Calculated properties

Crystal  Space group  experiment  Theory  Volume [Å³ per atom]
orthorhombic strontium plumbate  Pnma  volume 14.54 Å³/atom (diffraction)  r²SCAN  14.8
ordered AgInSe₀.₅S₁.₅  C2  -  r²SCAN+rVV10  25.0
NdSbO₄ (neodymium orthoantimonate)  P2₁/c  -  HSE06  13.3
FeNbTe2  P21/c  volume 22.91 Å³/atom (293 K, diffraction)  r²SCAN+rVV10  23.8